First-principles data

ordered BeGe<sub>0.5</sub>Si<sub>0.5</sub>N<sub>2</sub> in Pm, #6 / r²SCANh / theoretical direct gap E<sub>g</sub>^dir: 5.83 eV / ρ: 4.18 g cm⁻³ / formation energy with respect to competing phases: 12 meV per atom
TlRbSe<sub>2</sub> in I4/mcm, #140 / HSEsol / theoretical direct gap E<sub>g</sub>^dir: 1.99 eV / theoretical electronic band gap E<sub>g</sub> with SOC included: 1.83 eV / ρ: 6.13 g cm⁻³ / formation energy with respect to competing phases: 5 meV per atom
WK<sub>4</sub>O<sub>4</sub>Te in Cm, #8 / DFT-HSE06 / theoretical direct gap E<sub>g</sub>^dir: 3.04 eV
ordered HfI<sub>0.5</sub>Br<sub>1.5</sub> in Cm, #8 / DFT-HSE06 / theoretical direct gap E<sub>g</sub>^dir: 1.21 eV
Li2BO2F in Pmc21 / DFT-HSE06 / theoretical direct gap E<sub>g</sub>^dir: 7.52 eV / ρ: 2.18 g cm⁻³
Ba2MgTeO6 in Fm-3m / DFT-HSE06 / theoretical direct gap E<sub>g</sub>^dir: 4.11 eV / ρ: 6.48 g cm⁻³ / formation energy with respect to competing phases: -70 meV per atom
HfNaCsTe<sub>3</sub> in C2/c, #15 / DFT-HSE06 / theoretical direct gap E<sub>g</sub>^dir: 1.75 eV
CuLiRb<sub>2</sub>O<sub>2</sub> in I4/mmm, #139 / DFT-HSE06 / theoretical direct gap E<sub>g</sub>^dir: 2.95 eV
YScO3 in Pnma / DFT-PBE / theoretical direct gap E<sub>g</sub>^dir: 4.49 eV
HgCu<sub>2</sub>S<sub>2</sub> in P2<sub>1</sub>/c, #14 / DFT-r2SCAN / theoretical direct gap E<sub>g</sub>^dir: 0.38 eV
NbSeBr<sub>3</sub> in C2/c, #15 / DFT-HSE06 / theoretical direct gap E<sub>g</sub>^dir: 1.80 eV
tetragonal cesium perrhenate in I4<sub>1</sub>/a, #88 / r²SCANh / theoretical direct gap E<sub>g</sub>^dir: 5.80 eV / theoretical electronic band gap E<sub>g</sub> with SOC included: 5.77 eV / ρ: 4.97 g cm⁻³ / formation energy with respect to competing phases: -205 meV per atom; vs experiment: CsReO4 (orthorhombic H0_4, Pnma): density 4.99 g/cm³
rock-salt BaTe in Fm-3m / DFT-r2SCAN / theoretical direct gap E<sub>g</sub>^dir: 2.36 eV
FeCs<sub>3</sub>Cl<sub>2</sub>F<sub>4</sub> in P4/mmm, #123 / r²SCAN+U+rVV10 / theoretical direct gap E<sub>g</sub>^dir: 1.78 eV
rubidium lead fluoride (RbPbF<sub>3</sub>) in Pna2<sub>1</sub>, #33 / DFT-HSE06 / theoretical direct gap E<sub>g</sub>^dir: 5.09 eV
sodium hexafluorostannate (Na<sub>2</sub>SnF<sub>6</sub>) in Fddd, #70 / DFT-HSE06 / theoretical direct gap E<sub>g</sub>^dir: 7.47 eV
AcPdSb in F-43m / DFT-HSE06 / theoretical direct gap E<sub>g</sub>^dir: 1.19 eV
beta′-lithium nickel phosphate / DFT-HSE06 / theoretical direct gap E<sub>g</sub>^dir: 5.30 eV / ρ: 3.98 g cm⁻³ / formation energy with respect to competing phases: 5 meV per atom; vs experiment: LiNiPO4 (Pnma): optical gap 5.1 eV (powder, main absorption edge in diffuse reflectance)
PdSeS in P2<sub>1</sub>2<sub>1</sub>2<sub>1</sub>, #19 / DFT-HSE06 / theoretical direct gap E<sub>g</sub>^dir: 1.37 eV; vs experiment: PdSeS (alloy, Pbca): band gap 0.65 eV
cesium aluminate (CsAlO<sub>2</sub>) in Fd-3m, #227 / DFT-HSE06 / theoretical direct gap E<sub>g</sub>^dir: 6.15 eV / ρ: 4.75 g cm⁻³ / formation energy with respect to competing phases: -148 meV per atom
TaFrCl<sub>6</sub> in F-43m, #216 / HSEsol / theoretical direct gap E<sub>g</sub>^dir: 4.10 eV / theoretical electronic band gap E<sub>g</sub> with SOC included: 4.04 eV / ρ: 3.60 g cm⁻³ / formation energy with respect to competing phases: -80 meV per atom
Mg<sub>2</sub>Y<sub>3</sub>N<sub>4</sub>Cl in R-3m, #166 / DFT-HSE06 / theoretical direct gap E<sub>g</sub>^dir: 2.31 eV
Fr3SnBr5 in Pnma / DFT-HSE06 / theoretical direct gap E<sub>g</sub>^dir: 3.94 eV
Tl2PbHgSe4 in I222 / DFT-HSE06 / theoretical direct gap E<sub>g</sub>^dir: 0.31 eV